compound, symmetry, case, functional, mean atomic volume [Å3/atom], measured
Bi₃La₃Y₂, P6₃/mcm, -, r2SCAN+rVV10, 32.0, -
CaLa2CoO6, P21/c, -, r2SCAN+U, 12.9, -
Bi₂Ca₃O₁₄V₃, P-1, -, r2SCAN, 13.6, -
Co5SiB2, I4/mcm, -, PBEsol, 9.0, -
KGe2N3, Cmc21, -, r2SCAN, 13.1, -
HfV2O6, Pbcn, -, r2SCANh, 10.1, -
1T-S₂Ti, P-3m1, -, r2SCAN+rVV10, 19.3, volume 19.14 Å³/atom (diffraction)
AuF₅Zn₂, C2/c, -, r2SCAN0, 13.2, -
ordered Mg₀.₂₅Cd₀.₇₅Te, I-42m, -, r2SCAN, 34.8, -
orthorhombic perovskite GaO₃Sm, -, -, r2SCAN+rVV10, 11.3, -
Se₂Sn, I-42d, -, HSE06+D3, 28.8, Se2Sn (P-3m1): volume 25.64 Å³/atom (diffraction)
SeSiY₂, I4₁/amd, -, r2SCAN, 24.7, -
ordered Hg₀.₄Cd₀.₄Zn₀.₂Se, C2, -, r2SCAN+rVV10, 27.3, -
CaCrO3, Pnma, -, PBEsol, 10.2, -
CSnTiV, P6₃mc, -, PBEsol, 13.8, -
P₆Sb₄Se₁₈, P2₁/c, -, r2SCAN+rVV10, 26.8, -
Au₃BiSr₂, P2₁/m, -, PBEsol, 25.5, -
AlFeMn, P-3m1, spin-restricted, r2SCAN+rVV10, 11.0, -
Ba2IrGe, R3m, -, r2SCAN+rVV10, 36.5, -
Ta2Mo2O11, R-3m, -, r2SCAN+rVV10, 15.2, -
SSb₃Sc₄, Cmmm, -, PBEsol, 22.6, -
LaTiN2, Pmmn, -, r2SCAN, 14.0, -
MnPt₂Se₆, P-31m, -, r2SCAN, 23.3, -
Mn2Au5, C2/m, -, r2SCAN, 16.9, volume 16.67 Å³/atom (diffraction)
PdB2O4, I-42d, -, r2SCAN0, 9.1, volume 9.24 Å³/atom (diffraction)
Cs₂S₇Sb₄, C2/c, -, r2SCAN+rVV10, 30.1, -
Ra3Cr2S6, R-3c, -, r2SCAN, 25.2, -
Pd₂Se₃Sn, P-3m1, -, r2SCAN+rVV10, 20.8, -
Sn2Te3, R-3m, -, r2SCAN+rVV10, 31.7, -
Na4Hf5O12, P-3m1, -, r2SCAN, 13.9, -
La2Hg3, I4/mmm, -, r2SCAN, 28.1, -
Bi₆O₁₆P₂Ti, C2, -, r2SCAN+rVV10, 13.5, -